First-principles data

Task: estimate the r2SCAN meta-GGA result for CuPt-ordered Ga0.5Al0.5As [R3m].
Answer: average static dielectric constant 11.8, average polar phonon energy 41 meV and mean phonon energy 26 meV

Task: estimate the HSE06 + SOC result for positive charge carriers (holes) in Zr3WN6 [Cmc21].
Answer: Seebeck coefficient at 600 K and a carrier concentration of 1e+18 cm⁻³ 728 uV/K, Seebeck coefficient at 600 K and a carrier concentration of 1e+19 cm⁻³ 530 uV/K, Seebeck coefficient at 600 K and a carrier concentration of 1e+20 cm⁻³ 332 uV/K and Seebeck coefficient at 600 K and a carrier concentration of 1e+21 cm⁻³ 142 uV/K

Task: estimate the r2SCAN meta-GGA result for Ba3GeO5 [R3m].
Answer: minimum Ge–O interatomic distance 1.76 Å and minimum Ba–O interatomic distance 2.67 Å

Task: estimate the r2SCAN + SOC result for conduction-band electrons in Rb2Pb(SeO4)2 [R-3m].
Answer: Seebeck coefficient at 600 K and a carrier concentration of 1e+18 cm⁻³ -602 uV/K, Seebeck coefficient at 600 K and a carrier concentration of 1e+19 cm⁻³ -405 uV/K, Seebeck coefficient at 600 K and a carrier concentration of 1e+20 cm⁻³ -216 uV/K and Seebeck coefficient at 600 K and a carrier concentration of 1e+21 cm⁻³ -77 uV/K

Task: estimate the r2SCAN + SOC result for positive charge carriers (holes) in BaLaAgTe2Se [Cmcm].
Answer: Seebeck coefficient at 600 K and a carrier concentration of 1e+18 cm⁻³ 588 uV/K, Seebeck coefficient at 600 K and a carrier concentration of 1e+19 cm⁻³ 392 uV/K, Seebeck coefficient at 600 K and a carrier concentration of 1e+20 cm⁻³ 207 uV/K and Seebeck coefficient at 600 K and a carrier concentration of 1e+21 cm⁻³ 69 uV/K

Task: estimate the PBEsol + SOC result for Y3Ir2AuIn3 [P-62m].
Answer: ħω_p 3.4 eV, square root of the mean-square Fermi velocity 0.35 ×10⁶ m/s, total DOS at the Fermi level (both spins) 0.77 per eV per atom, electron-phonon interaction constant λel-ph 0.52, λtr 0.53 and phonon energy at which the cumulative transport electron-phonon coupling reaches half its total 12 meV

Q: What does r2SCAN meta-GGA give for YAlO3 [Pnma] (at 300 K)?
A: The 50% quantile of the κL-weighted phonon frequency distribution is 84 1/cm and the 90% quantile of the κL-weighted phonon frequency distribution is 333 1/cm.

Task: estimate the r2SCAN meta-GGA result for delta-NiIn [Pm-3m].
Answer: superconducting Tc (mu* = 0.10) 0.27 K and superconducting Tc (mu* = 0.16) 0.00 K

Task: estimate the r2SCAN meta-GGA result for Ba2In2O5 [Pmm2] (remark: without LO-TO splitting).
Answer: highest phonon wavenumber at q = 0 (without LO–TO splitting) 677 1/cm

Q: What does r2SCAN meta-GGA give for YAgF4 [P4/mmm]?
A: The ε_inf is 2.57, the ε_ion is 6.07, the RI is 1.60, the optical birefringence is 0.004, the reflectivity below the band gap is 0.054 and the high-frequency polarizability α∞ is 7.01 Å³ per formula unit.

Q: What does r2SCAN meta-GGA give for ZnB4O7 [Cmcm] (at 600 K)?
A: The lattice thermal conductivity (kL) is 11 W/mK, the lattice contribution to thermal conductivity in the isotopically pure limit is 11 W/mK, the lattice thermal conductivity of a polycrystal with 100 nm grains is 7.6 W/mK, the phonon thermal diffusivity is 2.4 mm²/s, the volumetric specific heat at constant volume is 4.38 MJ/(m³ K) and the anharmonic linewidth/frequency (heat-capacity-weighted, %) is 1.8.

Q: What does r2SCAN meta-GGA give for KSmHP3O10 [P-1]?
A: The Froehlich coupling parameter of the electron polaron is 3.21, the polaron binding energy for electrons is 179 meV, the polaron effective mass m*p (electron) is 1.1 m_0, the hole polaron coupling constant (Froehlich alpha) is 10.6 and the mean LO phonon frequency ωLO is 53 meV.

Task: estimate the r2SCAN meta-GGA result for KYP4O12 [P21].
Answer: C11 108 GPa, C12 20.7 GPa, C13 38.1 GPa, C22 100 GPa, C23 35.3 GPa and C33 116 GPa

Task: estimate the r2SCAN+rVV10 and r2SCAN result for SrAg2SiSe3S [P1].
Answer: frequency of the strongest IR mode 498 1/cm, IIR of the strongest band 508 km/mol, summed IR intensity ΣI_IR 1933 km/mol and highest polar LO phonon frequency 519 1/cm

Task: estimate the r2SCAN+U result for BaMg4Mn6O15 [Im-3m] (remark: without LO-TO splitting).
Answer: highest phonon wavenumber at q = 0 (without LO–TO splitting) 595 1/cm

Q: What does r2SCAN + SOC give for electrons in beta-SnF2 [P212121]?
A: The Seebeck coefficient at 600 K and a carrier concentration of 1e+18 cm⁻³ is -670 uV/K, the Seebeck coefficient at 600 K and a carrier concentration of 1e+19 cm⁻³ is -472 uV/K, the Seebeck coefficient at 600 K and a carrier concentration of 1e+20 cm⁻³ is -280 uV/K and the Seebeck coefficient at 600 K and a carrier concentration of 1e+21 cm⁻³ is -121 uV/K.

Q: What does r2SCAN meta-GGA give for cubic BP (calculated at 300 K)?
A: The 100 × F_cubic/F_harmonic at classical thermal displacements is 11, the % of heat-carrying phonon scattering from 4ph processes is 2 and the off-diagonal contribution to lattice thermal conductivity in percent is 0.00.

Q: What does r2SCAN meta-GGA give for Zn2Al2S5 [P21]?
A: The average on-site IFC (Zn) is 110 N/m, the average on-site IFC (Al) is 209 N/m and the average on-site IFC (S) is 160 N/m.

Experimentally, MoSe2 (P63/mmc) has a linear thermal expansion coefficient of 7.2 10⁻⁶/K (in the basal plane, 293 to 1073 K, X-ray diffraction).
Task: estimate the r2SCAN+rVV10 result for 3R-MoSe2.
Answer: thermal expansion coefficient along the a axis at 300 K 6.9 10⁻⁶/K, αb (300 K) 6.9 10⁻⁶/K and axial thermal expansivity αc at 300 K 10.4 10⁻⁶/K

Task: estimate the r2SCAN and HSE06 result for Y4MnOS6 [P63mc] (remark: signs depend on the cell's orientation).
Answer: piezo constant e15 -0.66 C/m², piezo constant e31 -0.05 C/m² and piezo constant e33 -0.23 C/m²

Task: estimate the r2SCAN meta-GGA result for TaBe3 [R-3m].
Answer: pressure shift rate of the highest-frequency vibrational mode 5.7 cm-1/GPa, mode gamma of the highest-energy phonon 1.35, smallest Gruneisen parameter of phonon modes at 50 cm-1 and above 1.01 and B0 170 GPa

Q: What does r2SCAN meta-GGA give for NdBi2O4I [P4/mmm]?
A: The highest polar LO phonon frequency is 511 1/cm.

Q: What does r2SCAN meta-GGA give for Sr2BiIn3O8 [R3m] (calculated at 300 K)?
A: The median MFP of heat-carrying phonons is 57 nm, the median speed of heat-carrying phonons is 2.2 km s⁻¹ and the median relaxation time τ of the heat carriers is 22 ps.

Q: What does r2SCAN meta-GGA give for SrCaZnAsP [Cmc21]?
A: The average phonon frequency of the Sr atoms is 107 1/cm, the average phonon frequency of the Ca atoms is 195 1/cm, the average phonon frequency of the Zn atoms is 132 1/cm, the average phonon frequency of the As atoms is 146 1/cm and the average phonon frequency of the P atoms is 235 1/cm.